Computed values

K (Im-3m) by DFT-PBEsol -> resistivity ρ at 300 K 5.9 uOhm cm [lab value: resistivity = 6.1 μΩ cm (273 K, bulk metal)]
B2 AlIr (Pm3̄m), pressurized to 10 GPa by PET-OMAD-S (machine-learned potential) -> compression modulus 276 GPa
zinc-blende ZnO, +2.4% (001) biaxial strain, out-of-plane dimension fixed by PBE+D3 -> strain-induced change in total energy 10.84 meV/atom, average in-plane stress (tensile positive) 5.640 GPa
alpha-CsCl (Pm-3m), at 6 GPa by DFT (LDA) -> total (electronic + ionic) dielectric constant 6.0 [lab value: CsCl (Pm-3m) at ambient pressure: static permittivity = 7.2]
zinc-blende BeSe, pressurized to 12 GPa by PET-OMAD-S (machine-learned potential) -> G_Hill 58.59 GPa, E_Hill 151.7 GPa, elastic stiffness c11 174.8 GPa, elastic stiffness c12 97.25 GPa, elastic stiffness c44 77.29 GPa, Poisson's ratio (Hill) 0.295
Si₄Ge₃C (P4̄3m) by GFN1-xTB (tight binding) -> electronic DOS in a window of about ±0.4 eV centered on the Fermi energy 0.168 states/eV per atom, mixing energy relative to SiC and SiGe in the F4̄3m structure 138.3 meV/atom
SnAgPdSb (P3m1) by PET-MAD-S 1.6 (machine-learned potential) -> G_Hill 12.79 GPa, E_Hill 36.21 GPa, elastic stiffness c11 84.63 GPa, elastic stiffness c12 71.72 GPa, elastic stiffness c13 52.87 GPa, elastic stiffness c33 118.7 GPa
PtS (P42/mmc), -0.5% uniaxial strain along [001] by DFT-PBEsol -> a 3.479 angstrom, lattice constant c 6.036 angstrom, ρ 10.32 g/cc, mean distance to the closest neighbouring atom 2.303 angstrom, minimum distance from S to its nearest neighbors 2.303 angstrom, longest S bond length in the first coordination shell 2.303 angstrom [lab value: unstrained PtS (P42/mmc): a = 3.47, c = 6.11 Å (X-ray powder diffraction), density = 10.25 g/cm³]